Calculated properties

Calculations on BaAlBO3F2 (space group P-62c) (+1.5% uniaxial strain along [0001]) with HSE06@PBE yield a theoretical band gap of 8.2 eV. Experiment gives unstrained BaAlBO3F2 (P-62c) an optical gap of 7.52 eV (UV absorption edge).